First-principles data

PET-OMAD-S (machine-learned potential) gives Bi1 Ti3 in Pm-3n, #223 a volume of 17.9 Å³/atom.

r2SCAN predicts that TiMo2Si2C5 in R3m (-2% biaxial strain in the (0001) plane) has a lattice constant a of 3.105 Å, a lattice constant c of 41.26 Å, a density of 5.148 g/cm³, a mean distance to the nearest neighbour of 1.926 Å, a shortest distance from Ti to its first shell of neighbours of 1.961 Å and a longest distance from Ti to its first shell of neighbours of 2.119 Å.

optB88-vdW gives As1 Ta1 in Immm, #71 a density of states within about 0.2 eV of the Fermi level of 0.519 states/eV per atom and a mean Fermi velocity of 4.840 10⁵ m/s.

In the lab, Al1 Ga2 N3 (alloy, P63mc) shows a band gap of 4.09 eV (film, photoluminescence peak). evGW@r2SCAN gives Al1 Ga2 N3 in Imm2, #44 a theoretical smallest direct gap of 4.402 eV.

PBEsol predicts that Cu1 Si1 V2 in P4/mmm, #123 has a bulk modulus of 200 GPa.

r2SCAN+D3(BJ)-ATM gives ordered In0.4Ga0.4Al0.2P in Imm2, #44 a theoretical smallest direct gap of 1.962 eV.

HISS predicts that Cd1 In1 Pt2 in Pmm2, #25 (remark: without LO-TO splitting) has a top optical phonon of 176 cm-1.

MACE-MPA-0 (machine-learned potential) predicts that MgHg4STe4 in I-4m2 has a volume of 34.5 Å³/atom.

r2SCAN gives NbTiC in P4/nmm a resistivity from phonons at 300 K (along c) of 174.3 μΩ cm, an electron-phonon coupling constant λ of 0.566 and an electrons' mean free path at 300 K of 3.455 nm.

PBEsol gives Al2 Au1 Ba2 in R-3m, #166 an energy of formation of -0.40 eV/atom.

PBEsol gives Co1 In1 Sb1 in F-43m, #216 (remark: without LO-TO splitting) a top optical phonon of 181 cm-1.

r2SCAN gives ordered AlP0.25As0.5Sb0.25 in Pmm2, #25 an energy of formation of -0.54 eV/atom.

r2SCAN gives Al1 Ir1 Mo1 in Imma, #74 an energy of formation of -0.38 eV/atom.

PBEsol predicts that K2TeO4 in I4/mmm has a static permittivity of 13.4.

PET-MAD-S 1.6 (machine-learned potential) predicts that I5 Na4 Tl1 in Immm, #71 has a volume of 35.4 Å³/atom.

SevenNet-l3i5 (machine-learned potential) predicts that Pb4 S4 Se1 Sn1 in R3m, #160 has a shear modulus (Hill average) of 22.80 GPa, a Young's modulus (Hill average) of 59.51 GPa, an elastic constant C11 of 80.08 GPa, an elastic constant C12 of 32.61 GPa, an elastic constant C13 of 40.94 GPa and an elastic constant C33 of 68.92 GPa.

HSE06 predicts that Nb1 Ni1 Pt1 in C2/c, #15 has a theoretical band gap of 0.00 eV.

r2SCAN0 predicts that As1 Br6 K1 Li2 in R-3, #148 has a theoretical band gap of 4.81 eV.

PBEsol predicts that Hg1 Mg3 Ni1 Rh1 in C2, #5 has a density of 6.853 g/cm³, a mean distance to the nearest neighbour of 2.616 Å, a lattice constant a of 5.501 Å, a lattice constant b of 8.556 Å, a lattice constant c of 5.141 Å and a β of the conventional cell of 119.4 °.

PET-MAD-S 1.6 (machine-learned potential) predicts that ordered In0.2Sc0.2Al0.6N in R3m, #160 has a bulk modulus of 172 GPa.

r2SCAN gives GaAl7N8 in Cmmm (-1% biaxial strain in the (001) plane) a longest distance from Al to its first shell of neighbours of 2.027 Å and a strain normal to the (001) plane of 0.293 %.

PBEsol gives Ca1 Mg5 P4 in P-3m1, #164 ((0001) in-plane biaxial strain of +2.4%) (remark: without LO-TO splitting) a top optical phonon of 340 cm-1.

PBEsol predicts that As1 B2 Ga2 P3 in Pm, #6 (remark: doubtful: the gap is so narrow that the bands may be inverted) has a mean electron mass of 0.45 m_e.

HSE06 gives Ca1 Cu4 Sb2 in R-3m, #166 a volume of 18.8 Å³/atom.

HSE06 gives Se2 Sn1 Te2 Zn2 in P2, #3 a theoretical band gap of 0.64 eV.

PET-OMat-S (machine-learned potential) predicts that β-Ga2Se3 (+4.5% biaxial strain in (010), no Poisson relaxation) has an energy relative to the unstrained cell of 22.89 meV/atom and a mean in-plane stress, positive in tension of 2.743 GPa.

Measurements on ZrRh3 (Pm-3m) find a = 3.927 Å (diffraction). r2SCAN gives L12 ZrRh3 a lattice constant a of 3.929 Å, a density of 10.95 g/cm³, a mean distance to the nearest neighbour of 2.778 Å, a shortest distance from Zr to its first shell of neighbours of 2.778 Å and a longest distance from Zr to its first shell of neighbours of 2.778 Å.

MACE-MPA-0 (machine-learned potential) predicts that Ga1 O2 Rb1 in I-42d, #122 has a lowest optical phonon at the zone centre (negative if imaginary) of 70.01 cm⁻¹.

PBEsol predicts that YScO2S in P4mm (remark: without LO-TO splitting) has a top optical phonon of 571 cm-1.

r2SCAN gives Br5 Cs2 I1 Zr1 in I4mm, #107 ((100) in-plane biaxial strain of +0.8%) a lowest optical phonon at the zone centre (negative if imaginary) of 20.88 cm⁻¹, a mean electronic relative permittivity of 3.281 and a long-wavelength refractive index (mean over directions) of 1.812.

r2SCAN-L predicts that Al4 Cu1 Ni3 in Cmmm, #65 has a theoretical band gap of 0.00 eV.

r2SCAN predicts that Mo3 N5 Zr2 in P-6m2, #187 has a density of states within about 0.2 eV of the Fermi level of 0.438 states/eV per atom.